{"compound": "zinc-blende AlAs", "space_group": "F-43m", "system": "+2% biaxial strain in the (111) plane, other dimensions held", "method": "PBEsol", "calculated minimum direct energy gap [eV]": 1.482, "measured": "unstrained AlAs (F-43m): smallest direct gap = 3.1 eV (300 K, at Gamma)"}
{"compound": "zinc-blende ZnS", "space_group": "F-43m", "system": "-3% biaxial strain in the (001) plane", "method": "WC", "reciprocal of the direction-averaged inverse hole effective mass [m_e]": 0.357, "measured": "unstrained ZnS (zincblende, F-43m): hole mass = 0.59 m_e (300 K)"}
{"compound": "TiW2", "space_group": "I4/mmm", "method": "PBEsol", "density of electronic states g(E) within roughly 0.2 eV on either side of the Fermi level [states/eV per atom]": 0.935, "⟨vF⟩ [10⁵ m/s]": 4.458, "polycrystalline shear modulus in the Voigt-Reuss-Hill approximation [GPa]": 64.77, "Hill-averaged Young's modulus [GPa]": 177.5, "elastic stiffness c11 [GPa]": 357.8, "elastic stiffness c12 [GPa]": 166.9}
{"compound": "rutile ZnF2", "space_group": "P42/mnm", "method": "GW (G0W0 from PBEsol)", "calculated minimum direct energy gap [eV]": 7.128, "measured": "band gap = 7.0 eV"}
{"compound": "VTaC2", "space_group": "P-6m2", "method": "PET-OMat-S (machine-learned potential)", "formation enthalpy [eV/atom]": -0.4}
{"compound": "tetragonal In₂AlP₂As", "space_group": "No. 119", "method": "r2SCAN", "electron band mass [m_e]": 0.11}
{"compound": "orthorhombic SrPd", "space_group": "No. 63", "method": "LDA", "volume [Å³ per atom]": 25}
{"compound": "BaSn2Sb2", "space_group": "P-3m1", "method": "PBEsol", "density of electronic states g(E) within roughly 0.2 eV on either side of the Fermi level [states/eV per atom]": 0.633, "elastic stiffness c11 [GPa]": 43.74, "elastic stiffness c12 [GPa]": 53.21, "elastic stiffness c13 [GPa]": 19.16, "elastic stiffness c33 [GPa]": 44.69, "elastic stiffness c44 [GPa]": 11.52}
{"compound": "alpha-germanium(II) telluride", "space_group": "No. 160", "method": "r2SCAN", "volume [Å³ per atom]": 28, "measured": "GeTe (Fm-3m): volume = 27.16 Å³/atom (diffraction)"}
{"compound": "tetragonal SnZn₂O₃", "space_group": "No. 139", "method": "PBEsol", "formation enthalpy [eV/atom]": -1.0}
{"compound": "anatase (titanium(IV) oxide)", "system": "at 3 GPa", "method": "Buckingham (force field)", "remark": "without LO-TO splitting", "maximum zone-center phonon frequency (no LO-TO splitting) [1/cm]": 848, "measured": "TiO2 (anatase, I41/amd) at ambient pressure: highest zone-centre phonon = 639 cm⁻¹ (powder, Raman)"}
{"compound": "cubic Ba₃SrTe₄", "space_group": "No. 221", "method": "PET-OMAD-S (machine-learned potential)", "polycrystalline shear modulus in the Voigt-Reuss-Hill approximation [GPa]": 16.90, "Hill-averaged Young's modulus [GPa]": 43.20, "highest Gamma-point phonon wavenumber of the calculated cell [1/cm]": 109.3, "excess enthalpy over a mechanical mixture of Fm3̄m BaTe and Fm3̄m SrTe [meV/atom]": 15.43, "polycrystalline Poisson's ratio ν (Hill average)": 0.278, "isotropic aggregate VP [km s⁻¹]": 3.260}
{"compound": "Ca₃PCl₃ perovskite", "method": "PET-MAD-S 1.6 (machine-learned potential)", "formation enthalpy [eV/atom]": -2.3}
{"compound": "tetragonal MgAlSi", "space_group": "No. 129", "system": "on the lattice of NaAlSi", "method": "PBE", "density of electronic states g(E) within roughly 0.2 eV on either side of the Fermi level [states/eV per atom]": 0.413}
{"compound": "rutile GeO2", "space_group": "P42/mnm", "system": "at 6 GPa", "method": "PBEsol", "calculated E_gap [eV]": 1.9, "measured": "GeO2 (rutile, P42/mnm) at ambient pressure: band gap = 4.68 eV"}
{"compound": "orthorhombic TaW₂Ti", "space_group": "No. 47", "method": "EAM (force field)", "bulk modulus B [GPa]": 209}